{"formula": "Cd2BeTe3", "sg": "Cmc21, orthorhombic", "xc": "PET-OMat-S+D3(BJ) (machine-learned potential)", "mean lattice thermal conductivity at 300 K [W/(m K)]": 3.638, "mean lattice thermal conductivity at 300 K with a single isotope of each element [W/(m K)]": 3.703}
{"formula": "AlB2N3", "sg": "P3m1, trigonal", "case": "-1% biaxial strain in the (11-20) plane", "xc": "PET-OMAD-S (machine-learned potential)", "mean lattice thermal conductivity at 300 K [W/(m K)]": 125.5, "lattice thermal conductivity across the c axis at 300 K [W/(m K)]": 147.3, "lattice thermal conductivity along the c axis at 300 K [W/(m K)]": 81.92, "mean lattice thermal conductivity at 300 K with a single isotope of each element [W/(m K)]": 134.9}
{"formula": "SrCsAs", "sg": "P4/nmm, tetragonal", "xc": "DFT (PBEsol)", "remark": "doubtful: two programs disagree under PBEsol", "mean lattice thermal conductivity at 300 K [W/(m K)]": 0.975, "lattice thermal conductivity across the c axis at 300 K [W/(m K)]": 1.170, "lattice thermal conductivity along the c axis at 300 K [W/(m K)]": 0.585, "mean lattice thermal conductivity at 300 K with a single isotope of each element [W/(m K)]": 0.976}
{"formula": "ordered AlAs0.25Sb0.75", "sg": "Amm2, orthorhombic", "case": "at 3 GPa", "xc": "PET-OMat-S (machine-learned potential)", "mean lattice thermal conductivity at 300 K [W/(m K)]": 26.29, "mean lattice thermal conductivity at 300 K with a single isotope of each element [W/(m K)]": 26.75}
{"formula": "NaInSe2", "sg": "R3m", "xc": "r2SCAN meta-GGA", "mean lattice thermal conductivity at 300 K [W/(m K)]": 1.887, "lattice thermal conductivity across the c axis at 300 K [W/(m K)]": 2.296, "lattice thermal conductivity along the c axis at 300 K [W/(m K)]": 1.069, "mean lattice thermal conductivity at 300 K with a single isotope of each element [W/(m K)]": 1.894}
{"formula": "ZnCdMg4O6", "sg": "P-3m1, trigonal", "xc": "DFT (PBEsol)", "remark": "doubtful: the result may have an error that comes from the set-up or the analysis", "mean lattice thermal conductivity at 300 K [W/(m K)]": 8.466, "lattice thermal conductivity along the c axis at 300 K [W/(m K)]": 4.923, "mean lattice thermal conductivity at 300 K with a single isotope of each element [W/(m K)]": 8.717}
{"formula": "beryllium oxide", "sg": "F-43m, cubic", "case": "at 2 GPa", "xc": "r2SCAN meta-GGA", "mean lattice thermal conductivity at 300 K [W/(m K)]": 439.3, "mean lattice thermal conductivity at 300 K with a single isotope of each element [W/(m K)]": 451.8, "lab value": "BeO (P63mc) at ambient pressure: thermal conductivity = 240 W/(m K) (substrate ceramic)"}
{"formula": "PbZnO3", "sg": "R32, rhombohedral", "xc": "PET-OMAD-S (machine-learned potential)", "mean lattice thermal conductivity at 300 K [W/(m K)]": 2.991, "lattice thermal conductivity across the c axis at 300 K [W/(m K)]": 2.975, "lattice thermal conductivity along the c axis at 300 K [W/(m K)]": 3.023, "mean lattice thermal conductivity at 300 K with a single isotope of each element [W/(m K)]": 2.998}
{"formula": "aluminum niobate", "sg": "I-4m2, tetragonal", "case": "+1% biaxial strain in the (001) plane", "xc": "PET-OMat-S (machine-learned potential)", "mean lattice thermal conductivity at 300 K [W/(m K)]": 9.118, "lattice thermal conductivity across the c axis at 300 K [W/(m K)]": 10.31, "lattice thermal conductivity along the c axis at 300 K [W/(m K)]": 6.736, "mean lattice thermal conductivity at 300 K with a single isotope of each element [W/(m K)]": 9.121, "lab value": "unstrained AlNbO4 (C2/m): thermal conductivity = 2 W/(m K) (polycrystal, 90.6% dense, 298 K, laser flash with DSC heat capacity)"}
{"formula": "titanium orthosilicate", "sg": "I41/amd, tetragonal", "xc": "PET-MAD-S 1.6+D3(BJ) (machine-learned potential)", "mean lattice thermal conductivity at 300 K [W/(m K)]": 11.49, "lattice thermal conductivity across the c axis at 300 K [W/(m K)]": 11.35, "lattice thermal conductivity along the c axis at 300 K [W/(m K)]": 11.76, "mean lattice thermal conductivity at 300 K with a single isotope of each element [W/(m K)]": 11.57}
{"formula": "MgF2", "sg": "Pa-3", "case": "at 8 GPa", "xc": "PET-OMat-S (machine-learned potential)", "mean lattice thermal conductivity at 300 K [W/(m K)]": 11.76, "mean lattice thermal conductivity at 300 K with a single isotope of each element [W/(m K)]": 11.89, "lab value": "MgF2 (P42/mnm) at ambient pressure: thermal conductivity = 14.7 W/(m K) (polycrystal, hot-pressed)"}
{"formula": "AlInScN3", "sg": "P3m1, trigonal", "case": "at 8 GPa", "xc": "PET-OMAD-S (machine-learned potential)", "mean lattice thermal conductivity at 300 K [W/(m K)]": 13.02, "lattice thermal conductivity across the c axis at 300 K [W/(m K)]": 13.78, "lattice thermal conductivity along the c axis at 300 K [W/(m K)]": 11.49, "mean lattice thermal conductivity at 300 K with a single isotope of each element [W/(m K)]": 13.03}
{"formula": "silver aluminum selenide", "sg": "P42/m, tetragonal", "xc": "PET-MAD-S 1.6 (machine-learned potential)", "mean lattice thermal conductivity at 300 K [W/(m K)]": 1.373, "lattice thermal conductivity across the c axis at 300 K [W/(m K)]": 0.641, "lattice thermal conductivity along the c axis at 300 K [W/(m K)]": 2.837, "mean lattice thermal conductivity at 300 K with a single isotope of each element [W/(m K)]": 1.391}
{"formula": "MgZn3Te4", "sg": "P-43m", "xc": "r2SCAN meta-GGA", "mean lattice thermal conductivity at 300 K [W/(m K)]": 11.75, "mean lattice thermal conductivity at 300 K with a single isotope of each element [W/(m K)]": 12.14}
{"formula": "layered lithium niobite", "xc": "PET-MAD-S 1.6+D3(BJ) (machine-learned potential)", "mean lattice thermal conductivity at 300 K [W/(m K)]": 15.83, "lattice thermal conductivity across the c axis at 300 K [W/(m K)]": 21.14, "lattice thermal conductivity along the c axis at 300 K [W/(m K)]": 5.206, "mean lattice thermal conductivity at 300 K with a single isotope of each element [W/(m K)]": 15.96}
{"formula": "ordered In0.5Al0.5N", "sg": "P3m1, trigonal", "xc": "PET-MAD-S 1.6 (machine-learned potential)", "mean lattice thermal conductivity at 300 K [W/(m K)]": 96.25, "lattice thermal conductivity across the c axis at 300 K [W/(m K)]": 104.7, "lattice thermal conductivity along the c axis at 300 K [W/(m K)]": 79.28, "mean lattice thermal conductivity at 300 K with a single isotope of each element [W/(m K)]": 97.42}
{"formula": "Al3GaP2As2", "sg": "Amm2, orthorhombic", "case": "at 6 GPa", "xc": "PET-OMat-S (machine-learned potential)", "mean lattice thermal conductivity at 300 K [W/(m K)]": 34.32, "mean lattice thermal conductivity at 300 K with a single isotope of each element [W/(m K)]": 34.86}
{"formula": "Al3InP2As2", "sg": "Amm2, orthorhombic", "case": "+3.6% uniaxial strain along [100]", "xc": "PET-OMat-S (machine-learned potential)", "mean lattice thermal conductivity at 300 K [W/(m K)]": 22.05, "mean lattice thermal conductivity at 300 K with a single isotope of each element [W/(m K)]": 22.08}
{"formula": "zinc blende cadmium sulfide", "sg": "F-43m, cubic", "case": "+1.5% shear strain between [110] and [001]", "xc": "DFT (PBEsol)", "mean lattice thermal conductivity at 300 K [W/(m K)]": 14.81, "mean lattice thermal conductivity at 300 K with a single isotope of each element [W/(m K)]": 15.60, "lab value": "unstrained CdS (P63mc): thermal conductivity = 20 W/(m K) (283 K, handbook value)"}
{"formula": "Mg5ZnO6", "sg": "P4/mmm", "case": "+1% biaxial strain in the (001) plane", "xc": "r2SCAN meta-GGA", "mean lattice thermal conductivity at 300 K [W/(m K)]": 19.89, "lattice thermal conductivity across the c axis at 300 K [W/(m K)]": 23.07, "lattice thermal conductivity along the c axis at 300 K [W/(m K)]": 13.52, "mean lattice thermal conductivity at 300 K with a single isotope of each element [W/(m K)]": 20.71}
{"formula": "Cd2CaSb2", "sg": "P-3m1, trigonal", "case": "at 4 GPa", "xc": "DFT (PBEsol)", "remark": "doubtful", "mean lattice thermal conductivity at 300 K [W/(m K)]": 2.284, "lattice thermal conductivity across the c axis at 300 K [W/(m K)]": 2.319, "lattice thermal conductivity along the c axis at 300 K [W/(m K)]": 2.213, "mean lattice thermal conductivity at 300 K with a single isotope of each element [W/(m K)]": 2.295, "lab value": "Cd2CaSb2 (P-3m1) at ambient pressure: thermal conductivity = 1.06 W/(m K) (295 K, less the electrons' part, measured total less a negligible Wiedemann-Franz part)"}
{"formula": "MgHgS2", "sg": "R3m", "xc": "r2SCAN meta-GGA", "remark": "doubtful: two programs disagree under PBEsol", "mean lattice thermal conductivity at 300 K [W/(m K)]": 3.333, "lattice thermal conductivity along the c axis at 300 K [W/(m K)]": 1.522, "mean lattice thermal conductivity at 300 K with a single isotope of each element [W/(m K)]": 3.388}
{"formula": "zinc blende gallium nitride", "sg": "F-43m, cubic", "xc": "r2SCAN meta-GGA", "mean lattice thermal conductivity at 300 K [W/(m K)]": 221.0, "mean lattice thermal conductivity at 300 K with a single isotope of each element [W/(m K)]": 318.0, "lab value": "GaN (phase not stated): thermal conductivity = 2.1 W/(cm K) (298 K, high-quality single crystal)"}
{"formula": "MgZnTe2", "sg": "P-4m2", "case": "-2.4% uniaxial strain along [001]", "xc": "PET-MAD-S 1.6 (machine-learned potential)", "mean lattice thermal conductivity at 300 K [W/(m K)]": 13.63, "lattice thermal conductivity across the c axis at 300 K [W/(m K)]": 14.40, "lattice thermal conductivity along the c axis at 300 K [W/(m K)]": 12.10, "mean lattice thermal conductivity at 300 K with a single isotope of each element [W/(m K)]": 14.22}